| compound | symmetry | system | method | remark | result | experimental value |
|---|---|---|---|---|---|---|
| Ba1 Ca8 Sr4(110) surface | C2/m, #12 | t_film = 5.2 Å | HSE06 | - | DOS within ~0.2 eV of EF 1.075 states/eV per atom | - |
| ScZrSnC | P-6m2 | (11-20) surface, 6.7 Å film | r²SCAN | - | surface energy per unit area 1.81 J/m^2 | - |
| O7 P2 Si1 | P21/c, #14 | silicon-site bismuth, 1 of 4 replaced | HSE06 | doubtful: a hybrid seldom loses a moment, so this one has probably kept a false state from its start | calculated largest eigenvalue gap in the neighborhood of the Fermi level 4.703 eV; calculated energy of the lowest unoccupied state relative to the highest occupied state 0.000 eV; net spin magnetic moment per cell 0.000 μB; maximum local spin moment 0.000 μB | - |
| UOs2Si2 | C2/m | neutral Si vacancy, 30-atom cell | HSE06 | - | DOS within ~0.4 eV of EF 0.417 states/eV per atom; spin polarization near the Fermi level 3.74 %; net spin magnetic moment per cell 0.577 μB; maximum local spin moment 2.025 μB | - |
| Co3 Fe1 Pd3(010) surface | Imm2, #44 | t_film = 7.1 Å | EAM (force field) | - | surface energy per unit area 1.81 J/m^2 | - |
| Al2 Au1 Zr2 | C2/m, #12 | - | PBEsol | - | enthalpy of formation -0.58 eV atom⁻¹ | - |
| In1 Ni5 Te1 | P4/mmm, #123 | neutral vacancy on the nickel sublattice (12-fold site), supercell of 28 atoms | PBEsol+DMFT | - | long-time d-shell moment in the paramagnet (maximum over sites) 0.115 μB; largest unscreened (instantaneous) d-shell local moment 1.001 μB | - |
| AlB2 | P6/mmm | Mn substituting for Al, 1 in 24 | PBEsol | doubtful | energy of substitution -0.64 eV | - |
| B1 C4 Cu1 N4 | P-43m, #215 | copper-site manganese, 1 of 4 replaced | HSE06 | doubtful: the run may have ended in a false, metastable or unconverged electronic or spin state | calculated energy of the lowest unoccupied state relative to the highest occupied state 0.476 eV | - |
| Ir1 Nb2 Rh1 | P4/mmm, #123 | neutral rhodium antisite on the iridium site, vs. pure elements, 32 atoms/cell | r²SCAN | - | formation enthalpy 0.28 eV | - |
| Ba2 La1 O6 Ta1 | R-3, #148 | - | WC | - | calculated largest eigenvalue gap in the neighborhood of the Fermi level 3.598 eV; calculated energy of the lowest unoccupied state relative to the highest occupied state 3.598 eV | - |
| WZ InAs | - | indium-site iridium, 1 of 18 replaced | HSE06 | - | calculated largest eigenvalue gap in the neighborhood of the Fermi level 0.418 eV; calculated energy of the lowest unoccupied state relative to the highest occupied state 0.000 eV | InAs (wurtzite, P63mc): band gap = 0.48 eV (nanostructure, 10 K, polarized photocurrent spectroscopy) |
| Cu1 Fe1 Ge4 | Fmmm, #69 | iron-site molybdenum, 1 of 4 replaced | r²SCAN | - | DOS within ~0.4 eV of EF 0.427 states/eV per atom | - |
| TbFe4Al8 | I4/mmm | neutral Fe vacancy, 26-atom cell, from the pure elements | MACE-MPA-0 (machine-learned potential) | - | formation enthalpy 1.79 eV | - |
| Ba1 O3 Ta1 | Pm-3m, #221 | - | LAK | - | DOS within ~0.4 eV of EF 0.240 states/eV per atom | - |
| Te3 Ti2(010) surface | C2/m, #12 | t_film = 5.6 Å | r2SCAN+SOC | doubtful: it includes the strain energy of another functional's geometry | surface energy per unit area 0.69 J/m^2 | - |
| Sb4S2SeTe3 | Cm | sheet, 1 layer | rVV10 | - | electron effective mass 0.13 m0 | - |
| Ga4 Sc1 Zr1 | F-43m, #216 | - | r2SCAN+D3(BJ) | - | DOS within ~0.4 eV of EF 0.378 states/eV per atom | - |
| Nb1 Zr2 | P4/nmm, #129 | neutral zirconium antisite on the niobium site, Nb-rich environment, 24 atoms per supercell | optB86b-vdW | doubtful: it includes the strain energy of another functional's geometry | formation enthalpy 0.10 eV | - |
| Fe2P-type Pt2Ge | P-62m | - | LDA | - | volume 15.0 Å3/atom | - |
| Hf1 In1 Pd2 | P4/mmm, #123 | - | HSE06 | - | DOS within ~0.4 eV of EF 0.365 states/eV per atom | - |
| Bi1 Ge1 La4 Te2 | P2/m, #10 | bismuth-site molybdenum, 1 of 4 replaced | PBEsol | - | energy of substitution 4.57 eV | - |
| Sn5Ge6Si5 | P1 | Al substituting for Ge (site 5 of 6), 1 in 12 | HSE06 | - | energy of substitution 0.20 eV | - |
| Cd2 Pb1 Se1 Te2(010) surface | Cm, #8 | t_film = 9.0 Å | PET-OMat-S+D3(BJ) (machine-learned potential) | - | surface energy per unit area 0.32 J/m^2 | - |